First-principles data

crystal  space group  system  expt.  method  remark  result
ZnHgMg2S4  R3m  -  -  DFT-PBEsol  -  energy of formation -0.95 eV per atom
Fe3Ni7  C2/m  -  -  EAM (force field)  -  lowest optical phonon at the zone centre (negative if imaginary) 149.2 cm⁻¹
MoNi3  Pmmn  -  -  OFR2  doubtful: it includes the strain energy of another functional's geometry  energy of formation -0.10 eV per atom
Ta2Ni3Zn  P63/mmc  (10-10) surface, 8.4 Å film  -  HSEsol  doubtful: it includes the strain energy of another functional's geometry  surface energy 2.81 J/m²
Al4AgTi3  P2/m  -  -  MS-B86bl  -  density of states within about 0.4 eV of the Fermi level 0.684 states/eV per atom
D0c AlPt3  -  Ga-for-Al substitution, 1-in-8 replacement  -  DFT-HSE06  -  density of states within about 0.4 eV of the Fermi level 0.395 states/eV per atom
Al2NbTaF10  C2/m  -  -  DFT-PBEsol  doubtful: it relaxed to a cell whose proportions differ from the given one's by over 8%  volume 12.2 Å³ per atom
Ti2Ag3LiCs4Te8  C2  -  -  DFT-PBEsol  -  volume 34.7 Å³ per atom
Al3Ag5 (1 0 0)  C2/m  9.2 Å thin film  -  DFT-r2SCAN  -  work function 4.26 eV
AuAsTe  Pnma  -  -  DFT-PBEsol  -  density of states within about 0.4 eV of the Fermi level 0.287 states/eV per atom
GaB4AsP3Sb  P1  -  -  DFT-HSE06  -  density 4.585 g/cm³; mean distance to the nearest neighbour 2.050 Å; lattice constant a 4.912 Å; lattice constant b 5.961 Å; lattice constant c 5.973 Å; mean distance from P to its 3 nearest neighbours 1.983 Å
Al4ZnNi2Ti  I4/mmm  -  -  DFT-r2SCAN  -  lattice constant a 3.915 Å; lattice constant c 14.12 Å
Nb2Na2Se3S (11-20)  P3m1  7.0 Å thin film  -  PET-OMAD-S (machine-learned potential)  -  surface energy 1.09 J/m²
SnLiRbBr3Cl3  P1  -  -  DFT-PBEsol  doubtful  hole mass (harmonic mean over directions) 2.833 m_e
thorium(IV) nitride  R-3m  La-for-Th substitution (4-fold site), 1-in-21 replacement  undoped Th3N4 (R-3m): band gap 1.7 eV  DFT-HSE06  -  calculated widest gap near the Fermi level 2.325 eV; calculated gap between filled and empty levels 0.000 eV
L12 Pt3Ag  Pm-3m  (311) surface, 3.6 Å film  -  DFT-HSE06  -  work function 4.98 eV
CuCeOTe (1 0 0)  P4/nmm  4.0 Å thin film  -  DFT-r2SCAN  -  net moment 0.25 μB per atom
MnLiCs2O4  Cmc2_1  F-for-O substitution (site 2 of 3), 1-in-16 replacement  -  DFT-r2SCAN  -  calculated widest gap near the Fermi level 1.739 eV; calculated gap between filled and empty levels 1.739 eV
RbAgS3  C2/c  -  -  DFT-PBEsol  -  hole mass (harmonic mean over directions) 1.297 m_e; shear modulus (Hill average) 6.51 GPa; Young's modulus (Hill average) 17.28 GPa; Poisson's ratio (Hill average) 0.328; longitudinal speed of sound in a polycrystal 2.605 km/s
BiLa2SbTe2  P-4m2  Pb-for-Bi substitution, 1-in-4 replacement  -  DFT (LDA)  doubtful: it includes the strain energy of another functional's geometry  substitution energy 0.52 eV
rock-salt zirconium carbide  Fm-3m  Sc-for-Zr substitution, 1-in-16 replacement  -  OFR2  -  density of states within about 0.4 eV of the Fermi level 0.171 states/eV per atom
2H-SnS2  P-3m1  -  -  PBEsol+D3  -  mean electron mass 0.31 electron masses
α-MnMoO4  C2/m  -  -  PBEsol+DMFT  not the ground state  largest lasting moment of a d shell in the paramagnet 4.794 μB; largest instantaneous moment of a d shell 4.816 μB
GaAlIn8P6Sb4  C2  -  -  PET-MAD-S 1.6 (machine-learned potential)  -  shear modulus (Hill average) 27.26 GPa; Young's modulus (Hill average) 70.45 GPa; highest zone-centre vibration of the computed cell 351.0 cm⁻¹; energy of mixing from In4AlP3Sb2 and In4GaP3Sb2 in the Imm2 structure 0.340 meV/atom; Poisson's ratio (Hill average) 0.292; Vickers hardness (empirical estimate) 4.116 GPa